In experiments on LiNb3O8 (P21/c), the band gap is 3.76 eV (powder, diffuse reflectance). According to r²SCAN, LiNb3O8 [C2/c] has a computed E_gap of 3.37 eV. According to PBEsol, chalcopyrite CdGeAs2 [I-42d] (+1.5% [110] uniaxial strain) has an energy relative to the unstrained structure of 1.303 meV per atom and a σ (uniaxial, tension positive) of 1.105 GPa. At the PBEsol level, AlZnRh2 [Fm-3m] shows a cell volume per atom of 13.1 A^3/atom. According to PBEsol, GaB3N4 [Pm] (remark: without LO-TO splitting) has a highest optical phonon frequency at Γ of 1224 cm-1. At the WC level, LiTaOsSi [F-43m] shows a hole effective mass (harmonic mean over directions) of 0.500 mₑ. According to PBEsol, TaTi3 [Cmcm] has an electron-phonon coupling constant λ of 0.979 and an electronic mean free path ℓ at 300 K of 1.920 nm. According to HSE06+D3(BJ), Ag2TeBr6 [R-3] has a computed E_g (direct) of 2.994 eV, a hole effective mass (harmonic mean over directions) of 1.187 mₑ, an arithmetic mean of the Voigt and Reuss shear moduli of 8.84 GPa, an E_VRH of 23.19 GPa, a second-order elastic constant C11 of 38.54 GPa and a second-order elastic constant C12 of 18.83 GPa. At the HSE06 level, Al4Ni3Pt [Im-3m] shows a heat of formation of -0.80 eV per atom. At the TASK level, CrGe2 [P6_222] (remark: doubtful) shows a m_e* of 1.20 mₑ. At the PBEsol level, TiBa2S2Te2 [I4/mmm] (at the lattice parameters of Ba2ZrS2Te2) shows a computed E_gap of 0.00 eV. At the LDA level, AgPdYCa [F-43m] shows a DOS near E_F (about ±0.2 eV) of 0.596 states/eV per atom and a mean Fermi speed of 6.507 10⁵ m/s. At the PBEsol level, Cu2Al2TeSeS2 [P1] shows a hole effective mass (harmonic mean over directions) of 0.376 mₑ, an arithmetic mean of the Voigt and Reuss shear moduli of 31.18 GPa, an E_VRH of 82.28 GPa, a highest Γ-point phonon frequency of the simulation cell of 415.8 cm-1, a formation energy referenced to the C2 phases of Cu2Al2SeS3 and Cu2Al2Te3Se of 21.51 meV per atom and a Poisson's ratio (Hill) of 0.319. At the AFQMC level, AlZnBS4 [I-4] shows a cohesive energy of 4.231 eV per atom. At the HSE06 level, Be4CdS2Se3 [R3m] shows a computed E_g (direct) of 3.316 eV. According to r²SCAN, AlCa2Sr [P4mm] has a basal-plane ρλ of 20.59 10⁻¹⁶ Ω m² and a c-axis resistivity scaling figure of merit (ρ_0λ) of 15.89 10⁻¹⁶ Ω m². At the PBEsol level, LuAlSi2O7 [C2] shows a frequency of the lowest Γ-point optical mode (negative values denote imaginary frequencies) of 89.44 cm-1, an average electronic part of the relative permittivity of 3.306 and a directionally averaged long-wavelength refractive index of 1.818. At the r²SCAN level, FeAuF6 [R-3] (+1.6% biaxial strain in the (10-10) plane) shows a magnetic moment of 0.38 μB/atom. At the AM05 level, ZnAu2SiO4 [I-4] (at the lattice parameters of Ag2ZnSiO4) shows a DOS near E_F (about ±0.2 eV) of 0.478 states/eV per atom. According to WC, CsBrF2 [Pnnm] (+1.5% biaxial strain in the (010) plane) has a cell volume per atom of 26.0 A^3/atom. At the r²SCAN level, Sc3KCs2Te6 [C2/m] shows an average nearest-neighbor distance at the 6-coordinate Sc site of 2.975 Å. According to r²SCAN+D3(BJ), PdAg3 [Pm-3m] has a cell volume per atom of 16.2 A^3/atom. Experiment gives BeSiN2 (Pna21) a volume of 8.36 Å³/atom (diffraction). According to LDA, orthorhombic BeSiN2 has a cell volume per atom of 8.2 A^3/atom. According to rVV10, AlTe [C2/m] has a heat of formation of -0.38 eV per atom. At the r²SCAN-L level, In2BAs2Sb [Imm2] shows a cell volume per atom of 24.8 A^3/atom. According to r²SCAN, Sc2CS [P6_3/mmc] has a DOS near E_F (about ±0.2 eV) of 0.025 states/eV per atom. At the PBEsol level, ZnCuRhY [F-43m] shows a K_0 of 117 GPa. According to HSE06, white tin (Sn) (biaxial ε_∥ = -1.2%, (100) plane) has a DOS near E_F (about ±0.2 eV) of 0.401 states/eV per atom and a mean Fermi speed of 14.78 10⁵ m/s. At the PBEsol level, SnCaF6 [P312] (P = 4 GPa) shows a cell volume per atom of 13.8 A^3/atom. According to PBEsol, InZnPdTi [F-43m] has a DOS near E_F (about ±0.2 eV) of 0.540 states/eV per atom, a mean Fermi speed of 3.823 10⁵ m/s, an arithmetic mean of the Voigt and Reuss shear moduli of 28.05 GPa, an E_VRH of 78.67 GPa, a second-order elastic constant C11 of 140.7 GPa and a second-order elastic constant C12 of 131.1 GPa. At the HSE06 level, CoIr3Sb4Te4 [R3] (+2.4% biaxial strain in the (0001) plane) shows a cell volume per atom of 22.2 A^3/atom. According to PBEsol, Hg3CdSe2STe [Cm] has a heat of formation of -0.26 eV per atom. According to SCAN, CdZnBe2S4 [Pc] has a computed E_g (direct) of 3.473 eV.